First-principles data

Within r2SCAN meta-GGA, CrRh3 (I4/mmm) is found to have a density of states within about 0.2 eV of the Fermi level of 1.084 states/eV per atom, a mean Fermi velocity of 4.060 10⁵ m/s, a spin polarisation near the Fermi level of 7.30 % and a largest spin moment on one atom of 2.786 μB.

tantalum diselenide (No. 12) was studied in HSE06+D3(BJ), where its volume equals 20 Å³ per atom. Experimentally, TaSe2 (P63/mmc) has a volume of 21.58 Å³/atom (diffraction).

A neutral sulfur antisite on the lead site (next to 5 S and 1 Se) in Pb7 S6 Se1 (No. 148) (28-atom supercell, elemental reference states) was studied in DFT (PBEsol) (remark: doubtful), where its defect formation energy equals 2.3 eV.

MgCd3Te2Se2 (Cmm2) was studied in DFT (PBEsol), where its bulk modulus equals 44 GPa.

Within DFT (PBEsol), Bi1 O2 Sc2 (No. 139) is found to have a bulk modulus of 85 GPa.

the Ag5 Cu4 (101) surface (No. 139) (11.3 Å thick film) was studied in BEEF-vdW (remark: doubtful: it includes the strain energy of another functional's geometry), where its surface energy equals 1.0 J/m².

Within DFT (PBEsol), the Co3 Ir2 (110) surface (No. 139) (7.5 Å thick film) is found to have a theoretical band gap of 0.0 eV.

A neutral Al vacancy in CuAlSe2 (P42/m) (32-atom cell) was studied in DFT-LDA, where its theoretical gap between filled and empty levels equals 0.000 eV.

A neutral Zn vacancy (site 1 of 3) in CdZn3S4 (R3m) (32-atom cell, from the pure elements) was studied in PBEsol+D3(BJ) (remark: doubtful: it includes the strain energy of another functional's geometry), where its defect formation energy equals 4.2 eV.

Within DFT (PBEsol), Cd1 Pb5 Se6 (No. 12) is found to have an energy of formation of -0.5 eV per atom.

A sheet of MnSnSe4 was studied in DFT-LDA, where its density of states within about 0.4 eV of the Fermi level equals 0.339 states/eV per atom, its spin polarisation near the Fermi level equals -21.60 % and its largest spin moment on one atom equals 2.721 μB.

Within HSE03, the (100) surface of KMnCl3 (P4/mbm) (10.3 Å film) (remark: not the ground state) is found to have a theoretical band gap of 3.9 eV.

Within OFR2, a neutral iridium antisite on the aluminum site (next to 3 Al and 3 Ir) in Al3 Ca2 Ir2 (No. 12) (28-atom supercell, elemental reference states) (remark: doubtful: it includes the strain energy of another functional's geometry) is found to have a defect formation energy of 1.4 eV.

the C1 N1 Ta2 (11-20) surface (No. 187) (7.4 Å thick film) was studied in HSE06 hybrid DFT, where its theoretical band gap equals 0.0 eV.

the Br2 Cl1 Cs3 (10-10) surface (No. 164) (8.7 Å thick film) was studied in HSE06 hybrid DFT, where its theoretical band gap equals 4.1 eV.

Within HSEsol, the Al3 Ti2 (110) surface (No. 83) (8.9 Å thick film) is found to have a density of states within about 0.2 eV of the Fermi level of 0.547 states/eV per atom.

the Mo5 Nb6 Pt1 (001) surface (No. 71) (20.3 Å thick film) was studied in DFT-LDA, where its theoretical band gap equals 0.0 eV.

A cadmium substitutional on germanium in Cr3Si-type V3Ge (1 out of 8) was studied in HSE06 hybrid DFT (remark: doubtful: it includes the strain energy of another functional's geometry), where its substitution energy equals 3.1 eV.

Within BEEF-vdW, Mo1 Ta1 (No. 47) (remark: doubtful: it includes the strain energy of another functional's geometry) is found to have an energy of formation of -0.2 eV per atom.

Ge1 La1 Rh1 (No. 12) was studied in optPBE-vdW, where its density of states within about 0.2 eV of the Fermi level equals 0.493 states/eV per atom.

Within PBEsol+D3(BJ), a bismuth substitutional on silicon in Ga1 Li1 O6 Si2 (No. 15) (1 out of 8) is found to have a net spin moment of the cell of 1 μB and a largest spin moment on one atom of 0.238 μB.

Within r2SCAN meta-GGA, Ni2 Si2 Ti1 Zr1 (No. 38) (remark: doubtful: two programs disagree under PBEsol) is found to have a lattice constant a of 3.626 Å, a lattice constant b of 3.534 Å and a lattice constant c of 13.77 Å.

The (11-20) surface of InAlSbAs (P3m1) (4.3 Å film) was studied in HSE06 hybrid DFT, where its surface energy equals 0.4 J/m².

Al8 Co3 Cu2 (No. 65) was studied in r2SCAN+rVV10, where its volume equals 14 Å³ per atom.

A lutetium substitutional on zirconium in Mg1 Nb2 O8 Zr1 (No. 3) (1 out of 4) was studied in DFT (PBEsol), where its net spin moment of the cell equals 0.996 μB and its largest spin moment on one atom equals 0.076 μB.

Within TM, VCr5 (Cmmm) (remark: doubtful: it includes the strain energy of another functional's geometry) is found to have an energy of formation of 0.0 eV per atom.

Hf4Ta4Te3Se (I4mm) was studied in HSE06+D3(BJ), where its volume equals 21 Å³ per atom.

Within DFT-LDA, cubic TiS2 (Fd-3m) is found to have an energy of formation of -1.7 eV per atom. As measured, TiS2 (α, P-3m1) has a formation enthalpy of -97.3 kcal/mol (298 K).

Within r2SCAN+D3(BJ)-ATM, S substituting for I (site 1 of 3) in CsBe2I5 (C2) (1 in 20) is found to have a net spin moment of the cell of 1 μB and a largest spin moment on one atom of 0.422 μB.

Within DFT (PBEsol), a neutral rhodium antisite on the scandium site in B1 Ni1 Rh2 Sc1 (No. 123) (30-atom supercell) is found to have a density of states within about 0.4 eV of the Fermi level of 0.545 states/eV per atom, a spin polarisation near the Fermi level of -23.16 %, a net spin moment of the cell of 3.462 μB and a largest spin moment on one atom of 1.530 μB.

the F7 Sr1 Ta1 (010) surface (No. 11) (14.4 Å thick film) was studied in MS-PBEl, where its theoretical smallest direct gap equals 5.713 eV.

Within PBEsol+DMFT, Mo5 N8 V3 (No. 164) is found to have a largest lasting moment of a d shell in the paramagnet of 0.305 μB and a largest instantaneous moment of a d shell of 1.730 μB.